Computed values

compound & space group & system & experimental value & method & remark & V/N [Å^3/atom] \\
\hline
ScGe2SbTe5 & P3m1 & +3% biaxial strain parallel to (0001) & - & rev-vdW-DF2 & - & 30.2 \\
Ni6BSi2 & P-62m & - & volume 10.38 Å³/atom (diffraction) & PET-OMat-S (machine-learned potential) & - & 10.3 \\
WMoSe4 & P-6m2 & +2% biaxial strain in the (0001) plane & - & PBE+D3(BJ) & - & 20.4 \\
ordered W0.4Mo0.6 & C2/m & [001] axis strained uniaxially by +1% & - & PBE & - & 16.0 \\
Ta2W3C2N3 & Pm & - & - & AM05 & - & 10.4 \\
PbSi5C5Sn & P3m1 & at a pressure of 2 GPa & - & rev-vdW-DF2 & - & 13.3 \\
1T-TiSe2 & P-3m1 & at a pressure of 3 GPa & TiSe2 (P-3m1) at ambient pressure: volume 21.80 Å³/atom (diffraction) & r²SCAN+rVV10 & - & 20.6 \\
B2 PdMg & - & - & volume 15.78 Å³/atom (diffraction) & SevenNet-l3i5 (machine-learned potential) & - & 16.2 \\
Cu2CdSnO4 & P-3m1 & - & - & r2SCAN & - & 14.4 \\
FePtNi2 & P-6m2 & +2.4% uniaxial strain along [1-100] & - & PBE & - & 12.7 \\
2H-Ag & - & - & volume 17.81 Å³/atom (diffraction) & EAM (force field) & - & 17.1 \\
rock-salt TaC & Fm-3m & -2.4% biaxial strain parallel to (001) & unstrained TaC (Fm-3m): volume 11.04 Å³/atom (diffraction) & PBE & - & 10.8 \\
Au2BiSbS4 & Cc & [001] axis strained uniaxially by +1.5% & - & PBE & doubtful: the cell may not be fully relaxed & 34.2 \\
AuScSe2 & P3m1 & +2.4% biaxial strain parallel to (11-20) & - & PET-OMAD-S (machine-learned potential) & - & 25.8 \\
PdCo2MnNi4 & P-4m2 & - & - & PBEsol & - & 11.2 \\
Sn3CO8 & Cmmm & - & - & PBEsol & - & 10.6 \\
Ir2Pt2AlAs & P4mm & - & - & PBEsol & - & 15.4 \\
Ba2ZrTiO6 & Pmm2 & - & - & r2SCAN & - & 14.0 \\
InGe & I-4m2 & - & - & LDA & - & 21.6 \\
Sn & Imma & -3% biaxial strain parallel to (001) & unstrained Sn (I41/amd): volume 27.05 Å³/atom (diffraction) & PBEsol & - & 25.6 \\
shandite-type Rh3Pb2Se2 & - & at a pressure of 4 GPa & - & SevenNet-0 (machine-learned potential) & - & 19.6 \\
Fe2HF & P-4m2 & at a pressure of 6 GPa & - & PBE & - & 9.2 \\
fcc Rh & - & - & volume 13.75 Å³/atom (diffraction) & PBE+rVV10L & - & 13.9 \\
ScNbO4 & P-4m2 & - & - & MACE-MPA-0 (machine-learned potential) & - & 10.9 \\
WSiC2 & P3m1 & - & - & PBEsol & - & 11.4 \\
InGaN2 & R-3m & - & - & PBE & - & 11.4 \\
VTaSi2 & Pmmm & - & - & PBE & - & 14.4 \\
3C-SiC & - & - & volume 10.35 Å³/atom (diffraction) & r²SCAN+D3(BJ) & - & 10.2 \\
K2TaNbO6 & Pmm2 & - & - & PBEsol & - & 12.7 \\
ordered InSe0.75S0.25 & P-6m2 & - & - & PET-OMat-S+D3(BJ) (machine-learned potential) & - & 28.5 \\
Co5Pd3 & P-6m2 & [0001] axis strained uniaxially by +0.5% & - & MACE-MPA-0 (machine-learned potential) & - & 12.8 \\
AuPdSn2 & P-31m & - & - & PBEsol & - & 20.9 \\